Simulation summary

1. half-Heusler TiNiSi, +1.2% uniaxial strain parallel to [001]: TASK (remark: doubtful) m_e* 0.93 m₀
2. HgZnSSe [R3m, #160]: PET-OMAD-S (machine-learned potential) lowest optical phonon frequency at Γ (imaginary shown as negative) 34.00 cm⁻¹
3. ordered GeS0.5Te0.5 [R3m, #160], -0.5% (0001) biaxial strain: GLLB-SC m_e* 0.32 m₀
4. cubic BaCl2 [Fm-3m, #225]: GGA-PBEsol lattice parameter along the a axis 7.223 Å, crystal density 3.670 g/cc, average distance from each atom to its closest neighbor 3.128 Å, average distance from Ba to its 8 nearest neighbors 3.128 Å [expt.: a = 7.34 Å (fluorite); BaCl2 (Pnma): density 3.9 g/cm³ (298 K)]
5. HfMoN [P3m1, #156]: r²SCAN bulk modulus B_0 237 GPa
6. Li4MgZn3As4 [P-43m, #215]: GGA-PBEsol crystal density 4.311 g/cc, average distance from each atom to its closest neighbor 2.562 Å, lattice parameter along the a axis 5.954 Å, average distance from Zn to its 4 nearest neighbors 2.562 Å, average distance from Mg to its 4 nearest neighbors 2.628 Å
7. HfZrCN [P3m1, #156], at the lattice parameters of HfNbCN: r²SCAN electronic DOS in a window of about ±0.2 eV centered on the Fermi energy 0.267 states/eV per atom, average Fermi velocity 5.849 10⁵ m/s
8. AlB2-type ZrB2: GGA-PBEsol ρλ along the c-axis 24.87 10⁻¹⁶ Ω m²
9. rutile GeO2, initially in the rutile phase: HSE theoretical energy gap 3.6 eV [expt.: band gap 4.68 eV (rutile)]
10. L12 Ag3Au, at the lattice parameters of Ag3In: RPBE average Fermi velocity 10.26 10⁵ m/s
11. Li2MgZnAs2 [P-4m2]: DFT-LDA formation energy referenced to the F-43m phases of LiZnAs and LiMgAs 18.10 meV per atom
12. smithsonite (ZnCO3) [R-3c, #167], pressurized to 10 GPa: PET-OMAD-S (machine-learned potential) mean atomic volume 9 Å³/atom [expt.: ZnCO3 (R-3c) at ambient pressure: volume 9.39 Å³/atom (diffraction)]
13. Ta3Si [Pm-3n, #223], at the lattice parameters of V3Si: PBE+rVV10L theoretical energy gap 0.0 eV [expt.: unstrained Ta3Si (A15, Pm-3n): band gap 0 eV (a metal, no gap)]
14. BaAlSi [P-6m2, #187]: PBE+D3(BJ) mean atomic volume 27 Å³/atom
15. Sc2BC2 [I4/mmm]: GGA-PBEsol mean atomic volume 12 Å³/atom
16. Ru2Pt [P-3m1]: GGA-PBEsol crystal density 15.78 g/cc, average distance from each atom to its closest neighbor 2.609 Å, lattice parameter along the a axis 2.696 Å, unit cell dimension c 6.643 Å, average nearest-neighbor distance at the 12-coordinate Pt site 2.737 Å